First-principles data

cubic SrSnO3 in Pm-3m by r2SCAN+SOC => calculated bandgap 2.1 eV [experiment: SrSnO3 (orthorhombic, Pnma): optical gap = 3.88 eV (powder, UV-Vis reflectance)]
ferroelectric LiNbO$_3$ by LDA => calculated bandgap 3.4 eV [experiment: band gap = 4.0 eV (trigonal)]
trigonal GaAlN$_2$ in P3m1, +0.75% biaxial strain in the (0001) plane by HSE06@PBE => calculated bandgap 3.9 eV
BaHfFe2Si2 in P4mm, -0.8% biaxial strain in the (100) plane by r2SCAN+rVV10 => calculated bandgap 0.0 eV
Hf3N2O3 in Cmcm, +1.5% uniaxial strain along [001] by r2SCAN => calculated bandgap 3.8 eV
Tl$_4$O$_3$, free-standing 2D crystal, +2% biaxial strain in its plane by LAK => calculated bandgap 1.5 eV
GeS, free-standing 2D crystal by HSE06@PBE => calculated bandgap 1.9 eV
L12 NiPt$_3$ in Pm-3m by AM05 => calculated bandgap 0.0 eV
trigonal HfSn$_2$S$_5$Se in P3m1 by PBE => calculated bandgap 0.8 eV
hexagonal In$_2$GaAlO$_6$ in P-6m2 by MS2 => calculated bandgap 1.8 eV
cubic TlO$_4$Cl in F-43m, +2.25% biaxial strain in the (110) plane by r2SCAN => calculated bandgap 5.0 eV
hexagonal WMoSe$_2$Te$_2$ in P-6m2, +1% biaxial strain in the (0001) plane by GW (G₀W₀@LDA) (remark: doubtful) => calculated bandgap 0.9 eV
orthorhombic CdZnSSe in Pmm2 by HSE06@PBE => calculated bandgap 1.9 eV [experiment: Cd0.5Zn0.5S0.5Se0.5 (wurtzite, P63mc): band gap = 2.45 eV (film, 300 K, optical transmission)]
Fe2PtNi9 in P4/mmm, +3% biaxial strain in the (001) plane, other dimensions held by PBEsol => calculated bandgap 0.0 eV
monoclinic Ge$_2$N$_2$O in Cc by r2SCAN => calculated bandgap 3.0 eV
Sb2P2Se3Te3 in Pm, on the lattice of Sb2As2Se3Te3 by LDA => calculated bandgap 0.0 eV
Bi$_2$In$_2$SeTe$_5$, free-standing 2D crystal by HSE06 => calculated bandgap 1.2 eV
Al2InGaO6 in P-6m2 by PBE => calculated bandgap 2.1 eV
rhombohedral Sn$_3$Ge$_6$Si in R3m, +1% biaxial strain in the (0001) plane by TPSS => calculated bandgap 0.0 eV
trigonal WMoS$_3$Se in P3m1, +1.6% biaxial strain in the (0001) plane, other dimensions held by GFN1-xTB (tight binding) (remark: doubtful: it relaxed to a cell whose proportions differ from the given one's by over 8%) => calculated bandgap 0.0 eV
TiBiFe2O6 in R3, -0.8% uniaxial strain along [0001] by PBEsol => calculated bandgap 0.0 eV
rhombohedral KLiTa$_2$O$_6$ in R3 by PBE0@PBE => calculated bandgap 5.1 eV
elpasolite K$_2$NaFeF$_6$ by HSE06 => calculated bandgap 5.1 eV
orthorhombic YSc$_2$InN$_4$ in Pmm2, +0.8% biaxial strain in the (001) plane by HSEsol => calculated bandgap 1.8 eV